Computed values

Bi$_{2}$CrS$_{4}$ [P$\bar{1}$] | r²SCAN+rVV10 (remark: the magnetic order is undecided) | net magnetic moment μ: 0.00 Bohr magnetons per atom
CFGe [P$\bar{3}$m1] | r²SCAN+rVV10 | net magnetic moment μ: 0.00 Bohr magnetons per atom
CoFeSiTi [Fm$\bar{3}$m] | r²SCAN (remark: the magnetic order is undecided) | net magnetic moment μ: 0.00 Bohr magnetons per atom; vs lab value: CoFeSiTi (F-43m): saturation moment per atom 0.3108 μB (magnetometry)
BiSi2O4 [C2] | r²SCAN+rVV10 (remark: the magnetic order is undecided) | net magnetic moment μ: 0.02 Bohr magnetons per atom
ClO$_{6}$RuY [Pc] | r²SCAN+rVV10 | net magnetic moment μ: 0.00 Bohr magnetons per atom
La$_{6}$O$_{10}$ [P2$_{1}$/c] | r²SCAN | net magnetic moment μ: 0.00 Bohr magnetons per atom
AlBBe$_{3}$Mn [R3m] | r²SCAN | net magnetic moment μ: 0.00 Bohr magnetons per atom
Cu$_{3}$In$_{2}$Sb$_{4}$ [P4/mmm] | r²SCAN+rVV10 | net magnetic moment μ: 0.00 Bohr magnetons per atom
Ag2OF [P21/c] | r²SCAN | net magnetic moment μ: 0.00 Bohr magnetons per atom
Al$_{5}$C$_{3}$N [P6$_{3}$mc] | r²SCAN | net magnetic moment μ: 0.00 Bohr magnetons per atom
Ge$_{3}$Ti [P2$_{1}$/m] | r²SCAN | net magnetic moment μ: 0.00 Bohr magnetons per atom
CoLaSi [P4/nmm] | r²SCAN | net magnetic moment μ: 0.00 Bohr magnetons per atom
Zr6AlGe [C2/m] | r²SCAN | net magnetic moment μ: 0.00 Bohr magnetons per atom
Zr2FeN [P63/mmc] | r²SCAN | net magnetic moment μ: 0.30 Bohr magnetons per atom
Cu$_{22}$Li$_{4}$Ni [F$\bar{4}$3m] | r²SCAN | net magnetic moment μ: 0.00 Bohr magnetons per atom
AlBe$_{2}$LiO$_{4}$ [I$\bar{4}$] | r²SCAN | net magnetic moment μ: 0.00 Bohr magnetons per atom
C$_{3}$F$_{24}$MgP$_{2}$ [P1] | r²SCAN+rVV10 | net magnetic moment μ: 0.00 Bohr magnetons per atom
Li$_{8}$Se$_{6}$Si [I$\bar{4}$] | HSEsol | net magnetic moment μ: 0.00 Bohr magnetons per atom
N$_{4}$NiTh$_{5}$ [Cmcm] | r²SCAN | net magnetic moment μ: 0.00 Bohr magnetons per atom
ordered Sn$_{0.25}$Ge$_{0.5}$Si$_{0.25}$ [P$\bar{3}$] | r²SCAN | net magnetic moment μ: 0.00 Bohr magnetons per atom
Ag$_{3}$O$_{3}$Sb [P$\bar{6}$2m] | r²SCAN+rVV10 | net magnetic moment μ: 0.00 Bohr magnetons per atom
CoSi$_{2}$Sn$_{2}$ [P$\bar{3}$] | r²SCAN | net magnetic moment μ: 0.00 Bohr magnetons per atom
Ruddlesden-Popper SrLa2Al2O7 [I4/mmm] | HSE06 | net magnetic moment μ: 0.00 Bohr magnetons per atom
V11MnGa6N6 [P31m] | r²SCAN | net magnetic moment μ: 0.00 Bohr magnetons per atom
In$_{2}$NbO$_{3}$ [P2$_{1}$/c] | r²SCAN | net magnetic moment μ: 0.00 Bohr magnetons per atom
Au$_{5}$Ca [F$\bar{4}$3m] | r²SCAN | net magnetic moment μ: 0.00 Bohr magnetons per atom
Cr2SnTe5 [C2/m] | r²SCAN+rVV10 (remark: the magnetic order is undecided) | net magnetic moment μ: 0.00 Bohr magnetons per atom
YbHgO2 [P2/c] | HSEsol (remark: the magnetic order is undecided) | net magnetic moment μ: 0.00 Bohr magnetons per atom
hexagonal P4O10 [R3c] | r²SCAN+rVV10 | net magnetic moment μ: 0.00 Bohr magnetons per atom
BeLi$_{2}$O$_{4}$Si [I$\bar{4}$] | r²SCAN+rVV10 | net magnetic moment μ: 0.00 Bohr magnetons per atom
Zn3O2S [P42/mnm] | r²SCAN+rVV10 | net magnetic moment μ: 0.00 Bohr magnetons per atom
O$_{7}$SbVZr [Cmce] | r²SCAN+rVV10 | net magnetic moment μ: 0.00 Bohr magnetons per atom